{"formula": "orthorhombic CuDy₂Ni₂", "sg": "Immm, no. 71", "xc": "r2SCAN", "remark": "4f moments left out", "total magnetic moment per atom [μB/atom]": 0.00}
{"formula": "monoclinic Cs₃HSe₂", "sg": "P2₁/c, no. 14", "xc": "r2SCAN+rVV10", "total magnetic moment per atom [μB/atom]": 0.00}
{"formula": "Ca6VO8", "sg": "Fm-3m", "xc": "r2SCAN", "remark": "the magnetic order is undecided", "total magnetic moment per atom [μB/atom]": 0.00}
{"formula": "NdNi2In", "sg": "Pmma", "xc": "r2SCAN", "remark": "4f moments left out", "total magnetic moment per atom [μB/atom]": 0.00}
{"formula": "trigonal Br₆Cd₂Co", "sg": "P-31m, no. 162", "xc": "r2SCAN+rVV10", "total magnetic moment per atom [μB/atom]": 0.00}
{"formula": "monoclinic Cs₅Ga₃Se₇", "sg": "C2/m, no. 12", "xc": "r2SCAN+rVV10", "total magnetic moment per atom [μB/atom]": 0.00}
{"formula": "trigonal I₂La₂P", "sg": "P-3m1, no. 164", "xc": "r2SCAN+rVV10", "total magnetic moment per atom [μB/atom]": 0.00}
{"formula": "tetragonal Co₄Sc₅Zr", "sg": "P4/mmm, no. 123", "xc": "r2SCAN", "total magnetic moment per atom [μB/atom]": 0.31}
{"formula": "hexagonal AlHfPt", "sg": "P-62m, no. 189", "xc": "r2SCAN", "total magnetic moment per atom [μB/atom]": 0.00}
{"formula": "orthorhombic NbPRu", "sg": "Pnma, no. 62", "xc": "r2SCAN+rVV10", "total magnetic moment per atom [μB/atom]": 0.00}
{"formula": "cubic Co₄DyIn", "sg": "F-43m, no. 216", "measured": "saturation moment per atom 0.9283 μB (5 K, SQUID magnetization along the easy axis [001])", "xc": "r2SCAN", "remark": "4f moments left out", "total magnetic moment per atom [μB/atom]": 1.06}
{"formula": "Cd8Zn3RhTe12", "sg": "P1", "xc": "r2SCAN+rVV10", "total magnetic moment per atom [μB/atom]": 0.00}
{"formula": "orthorhombic Sc₂Se₂Te", "sg": "Immm, no. 71", "xc": "HSE06+D3", "total magnetic moment per atom [μB/atom]": 0.00}
{"formula": "orthorhombic FeGe₃Tc₂", "sg": "Cmmm, no. 65", "xc": "r2SCAN", "total magnetic moment per atom [μB/atom]": 0.00}
{"formula": "tetragonal Hf₂N₃Rb", "sg": "I4/mmm, no. 139", "xc": "r2SCAN", "total magnetic moment per atom [μB/atom]": 0.00}
{"formula": "cubic LiRh₃₁", "sg": "Pm-3m, no. 221", "xc": "r2SCAN", "total magnetic moment per atom [μB/atom]": 0.00}
{"formula": "rhombohedral Fe₉Ti₂Y", "sg": "R-3m, no. 166", "xc": "r2SCAN", "total magnetic moment per atom [μB/atom]": 1.47}
{"formula": "rhombohedral CN₄Zr₅", "sg": "R-3m, no. 166", "xc": "PBEsol", "total magnetic moment per atom [μB/atom]": 0.00}
{"formula": "hexagonal GeMnZr", "sg": "P-62m, no. 189", "xc": "PBEsol", "total magnetic moment per atom [μB/atom]": 0.77}
{"formula": "monoclinic C₈CoV₁₅", "sg": "Cm, no. 8", "xc": "r2SCAN", "remark": "the magnetic order is undecided", "total magnetic moment per atom [μB/atom]": 0.05}
{"formula": "tetragonal Cu₂LaSb₂", "sg": "P4/nmm, no. 129", "xc": "r2SCAN", "total magnetic moment per atom [μB/atom]": 0.00}
{"formula": "orthorhombic Er₃Ga₈Rh₃", "sg": "Immm, no. 71", "xc": "r2SCAN", "remark": "4f moments left out", "total magnetic moment per atom [μB/atom]": 0.00}
{"formula": "orthorhombic Ir₂MgPr₂", "sg": "Immm, no. 71", "xc": "r2SCAN", "remark": "4f moments left out", "total magnetic moment per atom [μB/atom]": 0.00}
{"formula": "hexagonal Ge₂Rh₃Zr", "sg": "P6₃/mmc, no. 194", "xc": "r2SCAN", "total magnetic moment per atom [μB/atom]": 0.00}